Computed values

Within r2SCAN, Zr3BBi in Cmcm is found to have a density of states at the Fermi energy including spin-orbit interaction of 0.49 per eV per atom. Within r2SCAN, Ba2AgAu3Ga4 in P-4m2 is found to have an unscreened Drude plasma frequency ħω_p of 4.24 eV, a minimum Drude plasma frequency over polarization directions of 3.52 eV, a lowest plasmon energy ħω_pl of 10.86 eV, a LSPR quality factor −ε′/ε″ (λ = 633 nm) of 0.67, a solar absorptance α_s (opaque) of 35 % and a luminous transmittance T_lum for a 10 nm thin film of 28 %. Fe₄NiPt₅ in P4/mmm, no. 123 was studied in r2SCAN, where its DOS at E_F equals 0.79 per eV per atom. Within r2SCAN, RbK₃Os₂O₆ in P3̄, no. 147 is found to have a formation enthalpy of -1.4 eV atom⁻¹. Within r²SCAN+U, Y₂MnPdO₆ in P2₁/c, no. 14 is found to have a per-atom electron population of the occupied O(2p) states of 5.0 and a band center ε_2p − E_VBM of occupied O states of -3.88 eV. Nb₃Mo₅ in Im3̄m, no. 229 was studied in r2SCAN, where its reflectance at 450 nm equals 59 %, its reflectance at 550 nm equals 58 %, its reflectance at 633 nm equals 59 % and its reflectance at 650 nm equals 60 %. Within r2SCAN, CrNi₅Ir₂ in Pbam, no. 55 is found to have a magnetic moment on the iridium atom of 0.26 Bohr magnetons. C₃H₅N₃S in P2₁/c, no. 14 was studied in r²SCAN+rVV10, where its per-atom electron population of the occupied S(3p) states equals 3.9 and its band center ε_3p − E_VBM of occupied S states equals -3.84 eV. In the lab, KNi2Se2 (I4/mmm) shows a volume of 20.49 Å³/atom (diffraction). ThCr2Si2-type KNi2Se2 in I4/mmm was studied in r2SCAN, where its atomic volume equals 20 Å³/atom. HfPTe in Immm, no. 71 was studied in r2SCAN, where its mean atoms-in-molecules (AIM) basin volume for Hf equals 13.7 Å3, its mean atoms-in-molecules (AIM) basin volume for P equals 23.1 Å3 and its mean atoms-in-molecules (AIM) basin volume for Te equals 31.2 Å3. Within r²SCAN+rVV10, β-V2O5 in P21/m is found to have an average V Bader charge of 2.32 e and an average O Bader charge of -0.93 e. CuTeSe in P213 was studied in r2SCAN, where its density of states at the Fermi energy including spin-orbit interaction equals 0.67 per eV per atom. In4Ga4Sn in I4/mmm was studied in r2SCAN, where its volume-specific absorption cross-section σ_abs/V of a small sphere in H₂O (400–700 nm) equals 3.3 μm²/μm³ and its volume-specific absorption cross-section σ_abs/V of a small sphere in H₂O (700–1350 nm) equals 1.1 μm²/μm³. Ta₄Ru₅Sn in P4/mmm, no. 123 was studied in r2SCAN, where its shortest Ta–Ru distance equals 2.73 Å and its shortest Ru–Sn distance equals 2.78 Å. Within r2SCAN, Ca₆Cu₂Sn₇ in C2/m, no. 12 is found to have a formation enthalpy of -0.6 eV atom⁻¹. Within r²SCAN+U, Sr₂FeVO₆ in P4/mmm, no. 123 is found to have a formation enthalpy of -2.6 eV atom⁻¹.